GGA-PBEsol predicts that BaCu<sub>2</sub>As<sub>2</sub> (space group I4/mmm) has a DOS near E<sub>F</sub> (about ±0.4 eV) of 0.431 states/eV per atom. GGA-PBE predicts that BiPTa<sub>2</sub>O<sub>4</sub>S<sub>4</sub> (space group Cm) (remark: doubtful) has an average electron effective mass of 1.17 m_0. PBEsol+D3(BJ) gives the (001) surface of α-MgH2 (space group P42/mnm) (18.0 Å film) (remark: doubtful: it includes the strain energy of another functional's geometry) a surface energy σ of 1.0 J m-2. PBE+D3(BJ) predicts that a 2D form of ordered Hf<sub>0.25</sub>Zr<sub>0.75</sub>Se<sub>2</sub> (space group P-3m1) (2 layers) has a valence band maximum below the vacuum level of 5.5 eV. PET-MAD-S 1.6+D3(BJ) (machine-learned potential) gives a 2D form of ordered Hf<sub>0.5</sub>Zr<sub>0.5</sub>Se<sub>2</sub> (space group P2<sub>1</sub>/m) (2 layers) a cleaving energy of 0.3 J m-2. r²SCAN+D3(BJ) predicts that a neutral S self-interstitial in ordered AlSe<sub>0.75</sub>S<sub>0.25</sub> (space group Cm) (32-atom cell) has a displacement d<sub>max</sub> of the most displaced host atom of 2.907 angstrom. GGA-PBE gives MoP<sub>4</sub> (space group C2/c) a DOS near E<sub>F</sub> (about ±0.2 eV) of 0.093 states/eV per atom. GGA-PBE gives the ordered Cd<sub>0.75</sub>Hg<sub>0.25</sub>S<sub>0.5</sub>Se<sub>0.5</sub> (010) surface (space group Cm) (8.6 Å film) a valence band maximum below the vacuum level of 5.8 eV. GGA-PBEsol gives the wurtzite InN (10-10) surface (space group P6<sub>3</sub>mc) (12.3 Å film) a calculated band gap E<sub>g</sub> of 0.2 eV. When bulk InN (wurtzite, P63mc) is measured, the band gap is 0.69 eV (0 K). MACE-MPA-0+D3(BJ) (machine-learned potential) predicts that karrooite (MgTi<sub>2</sub>O<sub>5</sub>) (space group Cmcm) has an average volume per atom of 11 Å^3/atom. Experimentally, it has a volume of 11.37 Å³/atom (diffraction). SevenNet-l3i5 (machine-learned potential) gives ordered Sb<sub>2</sub>SeS<sub>0.5</sub>Te<sub>1.5</sub> (space group C2/m) a Voigt–Reuss–Hill shear modulus of 8.73 GPa, a Young's modulus (Voigt–Reuss–Hill average) of 21.42 GPa, a highest Gamma-point phonon wavenumber of the calculated cell of 193.3 cm^-1 and an enthalpy of mixing ΔH<sub>mix</sub> from the P-1 end members Sb<sub>4</sub>Se<sub>3</sub>Te<sub>3</sub> and Sb<sub>4</sub>S<sub>3</sub>Te<sub>3</sub> of 2.157 meV per atom. r²SCAN predicts that Ba<sub>2</sub>BiPbO<sub>6</sub> (space group C2/m) has an average volume per atom of 16 Å^3/atom. r²SCAN+D3(BJ) gives the (10-11) surface of LuInO3 (space group R-3) (9.2 Å film) an electron affinity χ of 3.1 eV. revPBE predicts that a neutral Ti vacancy in tetragonal perovskite BaTiO<sub>3</sub> (30-atom cell) has a total magnetic moment per cell of 4 μ_B and a largest single-site spin moment (m<sub>max</sub>) of 0.528 μ_B. GGA-PBE gives the (010) surface of HfZr2CN2 (space group Imm2) (4.6 Å film) (remark: doubtful: it includes the strain energy of another functional's geometry) a surface energy σ of 1.6 J m-2. LDA predicts that a neutral N vacancy (site 4 of 4) in InAl<sub>5</sub>N<sub>6</sub> (space group R3) (24-atom cell, from the pure elements) (remark: doubtful: it includes the strain energy of another functional's geometry) has a defect formation enthalpy ΔH<sub>f</sub> of 6.5 eV. GGA-PBE gives NiCo2SiGe (space group P-6m2) a cell length a of 3.790 angstrom, a unit cell dimension c of 4.981 angstrom, a mass density of 7.431 g/cm3, an average nearest-neighbor distance ⟨d<sub>NN</sub>⟩ of 2.358 angstrom and a shortest nearest-neighbor distance of 2.188 angstrom. GGA-PBEsol gives the (010) surface of InGa2P2As (space group Cm) (4.0 Å film) a valence band maximum below the vacuum level of 5.4 eV. r²SCAN+D3(BJ)-ATM gives C-site P (next to 3 Nb and 1 Si) in NbSiC<sub>2</sub> (space group P6<sub>3</sub>mc) (1 in 16) a substitution energy E<sub>sub</sub> of 0.5 eV. GGA-PBEsol predicts that BaMg2Zn2Si3 (space group P-4m2) has a DOS near E<sub>F</sub> (about ±0.4 eV) of 0.180 states/eV per atom. rVV10 predicts that rutile-type MoO<sub>2</sub> has a DOS near E<sub>F</sub> (about ±0.2 eV) of 0.330 states/eV per atom. SevenNet-l3i5+D3(BJ) (machine-learned potential) predicts that a 2D form of 4H-SnS<sub>2</sub> (space group P6<sub>3</sub>mc) (3 layers) has a cleaving energy of 0.3 J m-2. MACE-MPA-0 (machine-learned potential) predicts that the Ta<sub>2</sub>O<sub>5</sub> (010) surface (space group Pmmn) (13.0 Å film) (remark: doubtful) has a surface energy σ of 0.7 J m-2. GGA-PBEsol predicts that the (11-20) surface of Sc2Ni2SnTe (space group R3m) (6.4 Å film) has a work function φ of 3.9 eV. GGA-PBEsol gives Fe-site Ni in LaFeSi (space group P4/nmm) (1 in 8) (remark: doubtful: it includes the strain energy of another functional's geometry) a substitution energy E<sub>sub</sub> of -0.5 eV. GGA-PBE predicts that Ti-site Mg (site 2 of 3) in ordered Zr<sub>0.25</sub>Ti<sub>0.75</sub>Si (space group Pm) (1 in 12) has a substitution energy E<sub>sub</sub> of 2.3 eV. GGA-PBEsol gives Li3Al2 (space group R-3m) a DOS near E<sub>F</sub> (about ±0.4 eV) of 0.191 states/eV per atom. GGA-PBE gives a neutral interstitial H atom in ordered KTa<sub>0.5</sub>Nb<sub>0.5</sub>O<sub>3</sub> (space group P4/mmm) (40-atom cell) (remark: doubtful) a total magnetic moment per cell of 0.403 μ_B and a largest single-site spin moment (m<sub>max</sub>) of 0.125 μ_B. GGA-PBE predicts that the ScNbO<sub>4</sub> (001) surface (space group I4<sub>1</sub>/a) (10.6 Å film) has an average nearest-neighbor distance ⟨d<sub>NN</sub>⟩ of 1.922 angstrom, a film thickness measured between the outermost atomic centers of 10.13 angstrom and a shortest nearest-neighbor distance of 1.850 angstrom. BLYP predicts that Hf<sub>2</sub>Ni<sub>2</sub>Sn (space group P4/mbm) has a DOS near E<sub>F</sub> (about ±0.4 eV) of 0.479 states/eV per atom. r²SCAN gives the beta-WB (001) surface (7.8 Å film) a DOS near E<sub>F</sub> (about ±0.2 eV) of 0.567 states/eV per atom. AM05 gives the monoclinic Ba<sub>2</sub>BiTaO<sub>6</sub> (010) surface (9.0 Å film) (remark: doubtful: it includes the strain energy of another functional's geometry) a surface energy σ of 1.0 J m-2.